FeCo2PtN (space group P4/mmm), -2% biaxial strain in the (001) plane by PBEsol -> a 3.664 Å, cell length c 3.878 Å, calculated density 12.21 g cm⁻³, mean nearest-neighbour (NN) spacing 2.005 Å, smallest first-neighbour distance of iron 1.939 Å, first-shell Fe bond distance (max.) 1.939 Å
ZnMn₂TiO₆ (space group R3) by r²SCANh -> net spin moment 0.20 μB per atom
Zn₇Se₅Te₂ (space group R3m) by r2SCAN -> formation energy -0.74 eV per atom
MgSnBi2 (space group P4/mmm) by HSE06 -> electronic density of states near the Fermi level (within about 0.2 eV) 0.424 states/eV per atom, avg. Fermi velocity vF 10.07 10⁵ m/s
Ca₂LuRuO₆ (space group P4/mmm) by vdW-DF2 -> calculated bandgap 0.00 eV
γ-Cu₃Sn (space group Fm3̄m), P = 16 GPa by AM05 -> electronic density of states near the Fermi level (within about 0.2 eV) 0.192 states/eV per atom, avg. Fermi velocity vF 13.09 10⁵ m/s
C₆H₈N₂O₂ (space group P2₁/c) by PBEsol+D3 -> volume per atom 8.0 Å³/atom; vs experimental value: volume 8.64 Å³/atom (173 K, diffraction)
Ca₄Au₃Sb (space group I4/mmm) by LDA -> formation energy -0.87 eV per atom
Bi2Te3 (space group C2/m) by HSE06+D3(BJ) -> calculated bandgap 1.03 eV; vs experimental value: Bi2Te3 (rhombohedral): band gap 0.15 eV (approximate)
VOCl2 (space group C2/m) by HSE06 -> maximum site-projected spin moment 1.071 Bohr magnetons
Pt₂RuNiSi₄ (space group Pm) by r2SCAN -> formation energy -0.65 eV per atom
Hf₂Nb₃MoN₆ (space group Amm2), -3% equibiaxial strain in (001), other strain components zero by HSE06 -> calculated bandgap 0.00 eV
VPd₅Te (space group P4/mmm), +1.5% uniaxial strain parallel to [001] by HSE06 -> maximum site-projected spin moment 1.938 Bohr magnetons
FeCo₃Pt₄Ni₆ (space group Pm) by r²SCAN+rVV10 -> net spin moment 1.04 μB per atom
Au₂AgSn₄ (space group R3̄m) by PBEsol -> electronic density of states near the Fermi level (within about 0.2 eV) 0.398 states/eV per atom
LiLa2TaO6 (space group P21/c), +2.4% shear strain between [100] and [010] by PET-OMAD-S+D3(BJ) (machine-learned potential) -> energy relative to the unstrained structure 1.147 meV/atom, shear stress τ 1.188 GPa